Q: What does HISS give for Ag$_5$H$_4$F (R-3m) (fixed Na$_5$H$_4$F cell)?
A: The calculated band gap is 1.78 eV.

Task: estimate the SCAN0 result for rock-salt CdS (Fm-3m) (+2% biaxial strain in the (001) plane, other dimensions held).
Answer: calculated band gap 2.03 eV
In the lab, unstrained CdS (P63mc) shows a band gap of 2.58 eV (at 1.3 K).

Q: What does r2SCAN50 give for Ba5Ta4O15 (P-3m1) (+1.6% uniaxial strain along [1-100], other dimensions held)?
A: The calculated band gap is 7.90 eV.
In experiments on Ba5Ta4O15 (P-3m1), the band gap is 4.06 eV (undoped).

Task: estimate the LDA result for CuPt-ordered GaAlAs$_2$ ((0001) biaxial strain, ε$_∥$ = +1.5%, ε$_⊥$ = 0).
Answer: calculated band gap 0.45 eV

Q: What does HSEsol give for Sn$_2$PtS$_4$Se$_2$ (P3m1) (fixed Ti$_2$PtS$_4$Se$_2$ cell)?
A: The calculated band gap is 0.94 eV.

Q: What does M08-HX give for Cd$_3$ZnTe$_4$ (Amm2)?
A: The calculated band gap is 4.03 eV.

Q: What does HSE06+D3(BJ) give for Sr$_2$GeI$_6$ (R-3m)?
A: The calculated band gap is 2.32 eV.

Task: estimate the LDA result for Pb$_2$Ge$_3$ (Imma) (fixed Sn$_2$Ge$_3$ cell).
Answer: calculated band gap 0.00 eV

Task: estimate the HSE06 result for Hf$_3$C$_2$P (P-3m1).
Answer: calculated band gap 0.00 eV

Task: estimate the LDA result for Sc$_3$InN$_4$ (Pm-3m) (under 3 GPa).
Answer: calculated band gap 0.35 eV

Task: estimate the HISS result for downeyite (selenious anhydride) ((001)-plane biaxial strain: -2%).
Answer: calculated band gap 5.79 eV

Q: What does HSE06 give for SrAgSi (P6$_3$/mmc)?
A: The calculated band gap is 0.00 eV.